Computed values

Cu$_{2}$TlAlOSe$_{3}$ (space group #1) / r2SCAN / lowest zone-centre optic mode frequency (negative when imaginary) 47.51 cm^-1
hcp Cd, under an applied pressure of 3 GPa / HSE06 / V/N 21.3 Å^3/atom [experiment: Cd (P63/mmc) at ambient pressure: volume = 21.59 Å³/atom (diffraction)]
CaHOF (space group R3m), -0.8% biaxial strain in the (0001) plane / r2SCAN+D4 (remark: without LO-TO splitting) / highest phonon wavenumber at q = 0 (without LO–TO splitting) 3667 cm^-1
TlCu$_{3}$S$_{2}$ (space group #164) / PBEsol / Θ$_{D}$ (elastic) 168.9 K
In$_{6}$BiPt$_{3}$ (space group #8) / PET-OMat-S (machine-learned potential) (remark: doubtful: the cell and its end members may not have kept one structure) / excess enthalpy over a mechanical mixture of P-3m1 In$_{3}$Bi$_{2}$ and P-3m1 In$_{3}$Pt$_{2}$ 63.95 meV/atom
palmierite-type Sr$_{3}$V$_{2}$O$_{8}$, under biaxial strain of +3% in the (10-10) plane / r2SCAN / energy relative to the unstrained structure 12.45 meV/atom / mean in-plane stress (negative in compression) 4.344 GPa
PdPt$_{2}$Bi$_{2}$ (space group #166), under biaxial strain of -2% in the (0001) plane / HSE06 / electronic density of states near the Fermi level (within about 0.2 eV) 0.342 states/eV per atom / energy relative to the unstrained structure 8.942 meV/atom / mean in-plane stress (negative in compression) -3.537 GPa
Mn (space group R-3m), -2% biaxial strain in the (0001) plane / r2SCAN / strain component in the direction normal to (0001) 1.248 %
Sc3WRu4 (space group P4/mmm) / SevenNet-0 (machine-learned potential) / E$_{f}$ -0.51 eV per atom
Cu$_{3}$AsS$_{4}$ (space group #215), under an applied pressure of 0.5 GPa / LDA / V/N 17.6 Å^3/atom [experiment: Cu3AsS4 (Pmn21) at ambient pressure: volume = 18.27 Å³/atom (diffraction)]
GaB$_{2}$P$_{2}$Sb (space group #156) / r2SCAN / directional harmonic mean hole mass ⟨1/m$_{h}$*⟩⁻¹ 0.230 m₀
Ca3SiO5 (space group P-43m) / MACE-MPA-0 (machine-learned potential) / Voigt–Reuss–Hill shear modulus 40.14 GPa / Hill Young's modulus E$_{H}$ 106.2 GPa / elastic stiffness constant C$_{11}$ 137.4 GPa / elastic stiffness constant C$_{12}$ 81.87 GPa / elastic stiffness constant C$_{44}$ 51.39 GPa / highest Γ-point phonon frequency of the simulation cell 893.9 cm^-1 [experiment: Ca3SiO5 (phase not stated): Young's modulus = 135 GPa]